Crystal & Space group & Case & experiment & Theory & Remark & Result \\
\hline
GeO8Ti3 & Pmmm, no. 47 & at the lattice parameters of GeSn3O8 & - & PBE+U & - & direction-averaged hole mass m_h (harmonic mean) 2.026 m0 \\
Hg2S2SeZn & Imm2, no. 44 & - & - & Stillinger-Weber (force field) & - & bulk modulus 70 GPa \\
Cu7InO4 & C2/m, no. 12 & - & - & DFT-PBE & - & electron effective mass 0.25 m0 \\
ordered Si0.5Ge0.5 & Pmma, no. 51 & - & Si0.5Ge0.5 (alloy, amorphous): optical gap = 1.43 eV (film, hydrogenated a-Si,Ge:H, about 50 at.% Ge, magnetron sputtered, Tauc plot) & B3LYP & - & calculated bandgap energy 1.7 eV \\
InGa3Al2N6 & R3 & -1.5% biaxial strain in the (0001) plane & - & HSE06@PBE & - & calculated smallest direct gap 3.429 eV \\
brucite-type CdH2O2 & - & (0001) biaxial strain, ε = -0.8% & - & PET-OMAD-S+D3(BJ) (machine-learned potential) & - & strain energy per atom 0.520 meV atom⁻¹; mean in-plane stress (negative in compression) -1.126 GPa \\
CoRh & P21/m, no. 11 & at the lattice parameters of CoFe & - & DFT-PBE & doubtful & mean carrier speed at the Fermi energy 2.055 10⁵ m/s \\
MgMnO2 & Cm, no. 8 & - & - & DFT-PBE & not the ground state & lowest Γ-point phonon frequency excluding acoustic modes (imaginary reported as negative) 128.3 cm⁻¹ \\
Co2P & Fm-3m, no. 225 & at the lattice parameters of Ir2P & - & optB86b-vdW & without LO-TO splitting & highest optical phonon frequency at Γ 230 cm⁻¹ \\
GeIr2Pt2Si3 & Pm, no. 6 & +3% [100] uniaxial strain & - & DFT (r2SCAN) & - & average volume per atom 15 Å³/atom \\
ordered In0.5Ga0.5N & R3m, no. 160 & (0001) biaxial strain, ε = -3.6% & - & GFN1-xTB (tight binding) & - & average volume per atom 14 Å³/atom \\
ordered Cd0.5Zn0.5Te & Cm, no. 8 & (001) biaxial strain, ε = +3% & - & bond-order (force field) & - & average volume per atom 32 Å³/atom \\
In3Al5N8 & P3m1 & +1.5% shear strain between [1-100] and [0001] & - & PBE0@PBE & - & calculated smallest direct gap 2.115 eV \\
GeMoO5 & Pmn21, no. 31 & +3% [010] uniaxial strain & - & DFT-PBEsol & doubtful & strain energy per atom 12.14 meV atom⁻¹ \\
β-GaS & - & - & band gap = 2.53 eV (beta polytype, hexagonal, 300 K, photomodulated reflectance) & r2SCAN+D3(BJ) & - & calculated bandgap energy 1.8 eV \\
W2Se3Te & Imm2 & Imm2 order with 36% unlike pairs & - & HSEsol & - & calculated smallest direct gap 1.293 eV \\
8H-CSi & P63mc, no. 186 & (0001)-plane biaxial strain: +3%, cell clamped out of plane & unstrained CSi (phase not stated): electronic permittivity = 6.7 (table mostly at 300 K) & DFT-PBEsol & - & lowest Γ-point phonon frequency excluding acoustic modes (imaginary reported as negative) 109.0 cm⁻¹; relative permittivity ε_r (electronic contribution, averaged over directions) 7.348 \\
IrRe3 & I4/mmm, no. 139 & (001) biaxial strain, ε = +2% & - & DFT-PBEsol & - & average volume per atom 15 Å³/atom \\
AsCa4KO3 & P-6m2, no. 187 & (10-10) biaxial strain, ε = -3% & - & HSE06@PBE & - & calculated smallest direct gap 2.274 eV \\
MnO4Se & Ama2, no. 40 & - & - & r2SCAN+rVV10 & doubtful: it includes the strain energy of another functional's geometry & ΔE (vs. Pnma phase) 85.87 meV atom⁻¹ \\
ordered MgSe0.25Te0.75 & Cm, no. 8 & (001) biaxial strain, ε = +3% & - & PBE+D3 & - & calculated smallest direct gap 1.813 eV \\
Al2Ga4InN8Y & Pm, no. 6 & - & - & PBE0@PBE & - & calculated smallest direct gap 3.301 eV \\
fcc Sn & - & +2.4% [111] uniaxial strain, lateral dimensions fixed & - & DFT (LDA) & doubtful & strain energy per atom 1.018 meV atom⁻¹ \\
AlBa2O6Ta & Fm-3m, no. 225 & - & - & DFT (r2SCAN) & - & bulk modulus 178 GPa \\